compound & symmetry & method & remark & enthalpy of formation [eV atom⁻¹] & experiment \\
\hline
Si4C3Sn & P3m1 & PET-MAD-S 1.6 (machine-learned potential) & - & 0.35 & - \\
YScAl$_{2}$N$_{4}$ & Pmm2 & SCAN & doubtful: it includes the strain energy of another functional's geometry & -1.57 & - \\
ordered W$_{0.5}$Mo$_{0.5}$Se$_{2}$ & Pmma & optB88-vdW & doubtful: it includes the strain energy of another functional's geometry & -0.54 & - \\
β-silicon nitride & P6$_{3}$/m & r2SCAN+D4 & doubtful: it includes the strain energy of another functional's geometry & -1.39 & formation enthalpy = -828 kJ/mol (powder, 298.15 K, fluorine combustion calorimetry) \\